Calculated properties

r2SCAN+U gives KMnCrBr6 (space group Pc) a volume of 28.7 Å³/atom.

PBE+U predicts that Fe2OBr4 (space group C2/m) has a volume of 37.4 Å³/atom.

DFT-r2SCAN gives TiVAl6 (space group P4/mmm) a volume of 15.0 Å³/atom.

DFT-PBE gives GeSi2O6 (space group Fdd2) a volume of 15.8 Å³/atom.

DFT-r2SCAN predicts that Rb2AgAuC4 (space group I4/mmm) has a volume of 26.5 Å³/atom.

r2SCAN+U predicts that Co2TeO6 (space group P-31m) has a volume of 11.6 Å³/atom.

r2SCAN+U predicts that CuCrCl4 (space group P4/mbm) has a volume of 30.5 Å³/atom.

DFT-PBE predicts that YNiTe (space group P4/nmm) has a volume of 23.7 Å³/atom.

DFT-HSE06 gives ScSbO4 (space group I-4) a volume of 27.3 Å³/atom.

r2SCAN+rVV10 predicts that BaBiTeS2 (space group Pm) has a volume of 31.0 Å³/atom.

r2SCAN+U predicts that TlBiFe2O5 (space group P4/mmm) has a volume of 13.3 Å³/atom.

DFT-r2SCAN predicts that TcF4 (space group Cmce) has a volume of 13.0 Å³/atom.

DFT-r2SCAN gives Ba4Fe3ZrO12 (space group P4/mmm) a volume of 12.9 Å³/atom.

In the lab, TiHg (P4/mmm) shows a volume of 18.29 Å³/atom (diffraction). DFT-r2SCAN predicts that TiHg (space group P4/mmm) (no spin) has a volume of 18.3 Å³/atom.

DFT-r2SCAN gives Ba2Mn2CoAs2O2 (space group I4/mmm) a volume of 19.6 Å³/atom.

DFT-r2SCAN predicts that KWF7 (space group Cmcm) has a volume of 18.1 Å³/atom.